DFT results

Within PET-OMat-S (machine-learned potential), NiAs-type nickel(II) telluride is found to have an atomic volume of 18.4 Å^3/atom. Experiment gives NiTe (P63/mmc) a volume of 18.15 Å³/atom (diffraction). The (11-20) surface of NiCu (P-6m2) (8.6 Å film) was studied in GGA-PBEsol, where its surface energy equals 2.38 J/m^2. Within WC, B19 PtMo (100) (film thickness 6.7 Å) is found to have an electronic DOS in a window of about ±0.2 eV centered on the Fermi energy of 1.156 states/eV per atom. orthorhombic MgLi2 (Cmcm) was studied in BLYP, where its atomic volume equals 20.7 Å^3/atom. cubic MoGe (001) (P2_13) (film thickness 9.9 Å) was studied in PET-OMAD-S (machine-learned potential), where its surface energy equals 1.99 J/m^2. Within optB88-vdW, monoclinic W3NbS4Te4 (Pm) is found to have a calculated band gap Eg of 0.00 eV. Within GGA-PBEsol, monoclinic Al2V3MnB4 (Cm) is found to have an atomic volume of 9.7 Å^3/atom. A S atom occupying a N lattice site (next to 3 Hf and 3 Zr) in rhombohedral Zr2Hf2CN3 (R3m) (substituted fraction x = 1/12) was studied in GGA-PBE, where its electronic DOS in a window of about ±0.4 eV centered on the Fermi energy equals 0.286 states/eV per atom.